compound	space group	system	expt.	functional	result
tetragonal SrPdCuGe2	I-4m2, no. 119	at 16 GPa	-	DFT-PBEsol	wavenumber of the lowest-lying optical phonon at the Brillouin zone centre (negative if imaginary) 68.78 cm-1
trigonal Ga3N2As	P3m1, no. 156	+2% biaxial strain in the (10-10) plane	-	PET-MAD-S 1.6 (machine-learned potential)	wavenumber of the lowest-lying optical phonon at the Brillouin zone centre (negative if imaginary) 41.80 cm-1
trigonal Ba3Se2Te	P-3m1, no. 164	-	-	DFT-PBEsol	wavenumber of the lowest-lying optical phonon at the Brillouin zone centre (negative if imaginary) 58.80 cm-1; mean electronic dielectric constant ε∞ 5.822; average lattice thermal conductivity at 300 K 4.582 W/m-K; lattice contribution to the thermal conductivity normal to the c axis at 300 K 4.385 W/m-K; lattice thermal conductivity in the c direction at 300 K 4.973 W/m-K; average κL at 300 K (isotopically pure) 4.660 W/m-K
gamma-InSe	-	-	thermal conductivity 8.5 W/(m K) (γ, in the basal plane), thermal conductivity 0.76 W/(m K) (along c, 295 K, time-domain thermoreflectance)	rev-vdW-DF2	wavenumber of the lowest-lying optical phonon at the Brillouin zone centre (negative if imaginary) 38.38 cm-1; average lattice thermal conductivity at 300 K 6.614 W/m-K; lattice contribution to the thermal conductivity normal to the c axis at 300 K 9.147 W/m-K; lattice thermal conductivity in the c direction at 300 K 1.548 W/m-K; average κL at 300 K (isotopically pure) 6.734 W/m-K
K2HgSnSe4	I-42m	-1.5% biaxial strain in the (001) plane	-	DFT-r2SCAN	wavenumber of the lowest-lying optical phonon at the Brillouin zone centre (negative if imaginary) 36.87 cm-1
Sc6NiRu2Ir3	C2/m	+1% uniaxial strain along [010]	-	CHGNet 0.3.0 (machine-learned potential)	wavenumber of the lowest-lying optical phonon at the Brillouin zone centre (negative if imaginary) -30.98 cm-1
tetragonal RuPt	P4/nmm, no. 129	-	-	DFT-PBEsol	wavenumber of the lowest-lying optical phonon at the Brillouin zone centre (negative if imaginary) 94.89 cm-1
orthorhombic TaRh2B4	Immm, no. 71	+1.5% uniaxial strain along [001]	-	DFT-PBEsol	wavenumber of the lowest-lying optical phonon at the Brillouin zone centre (negative if imaginary) 117.9 cm-1
monoclinic Zn2Ge2P3Sb	C2, no. 5	-	-	PET-OMAD-S (machine-learned potential)	wavenumber of the lowest-lying optical phonon at the Brillouin zone centre (negative if imaginary) 74.63 cm-1
tetragonal ZrHfZn	I4mm, no. 107	-	-	DFT-r2SCAN	wavenumber of the lowest-lying optical phonon at the Brillouin zone centre (negative if imaginary) 137.4 cm-1
SnSi3	P-6m2	-	-	DFT-PBEsol	wavenumber of the lowest-lying optical phonon at the Brillouin zone centre (negative if imaginary) 46.99 cm-1; lattice contribution to the thermal conductivity normal to the c axis at 300 K 38.70 W/m-K
monoclinic NaLiAu2Pb2Te4	P2, no. 3	-3% uniaxial strain along [100]	-	DFT-r2SCAN	wavenumber of the lowest-lying optical phonon at the Brillouin zone centre (negative if imaginary) 17.44 cm-1
monoclinic CsRbAuF6	Cm, no. 8	+3% biaxial strain in the (010) plane	-	PET-MAD-S 1.6 (machine-learned potential)	wavenumber of the lowest-lying optical phonon at the Brillouin zone centre (negative if imaginary) 56.01 cm-1
monoclinic ZrTiSe4	P2/m, no. 10	-	-	DFT (LDA)	wavenumber of the lowest-lying optical phonon at the Brillouin zone centre (negative if imaginary) 64.10 cm-1
CsPbBr3	R-3c	+3% biaxial strain in the (0001) plane	-	DFT-r2SCAN	wavenumber of the lowest-lying optical phonon at the Brillouin zone centre (negative if imaginary) 12.51 cm-1
rhombohedral Sb2Se2Te	R-3m, no. 166	-2% uniaxial strain along [11-20]	-	rVV10	wavenumber of the lowest-lying optical phonon at the Brillouin zone centre (negative if imaginary) 39.84 cm-1